Computed values

According to hybrid DFT (HSE06), divanadium pentoxide (P-1) (biaxially strained by +2% in the (100) plane) has a theoretical E$_g$ (direct) of 3.088 eV. When unstrained V2O5 (Pmmn) is measured, the smallest direct gap is 2.3 eV (powder, diffuse reflectance).

According to rSCAN, the strontium indium chromium oxide SrInCrO$_4$ (I4mm) (remark: not the ground state) has a magnetic moment per atom of 0.43 Bohr magnetons per atom.